{"compound": "TaMo5", "space_group": "Cmmm", "system": "ε_biax = -1% in the (001) plane", "method": "GGA-PBE", "V/N [Å^3/atom]": 15.9}
{"compound": "aluminum (Al)", "space_group": "R-3c", "method": "SevenNet-l3i5 (machine-learned potential)", "V/N [Å^3/atom]": 16.8, "experiment": "Al (Fm-3m): volume 16.60 Å³/atom (diffraction)"}